How well do first-principles methods describe 6H-perovskite Ba3BiRu2O9?

Volume
- calculated, r2SCAN: 15.11 Å³/atom
- lab: 15.02 Å³/atom (293 K, diffraction)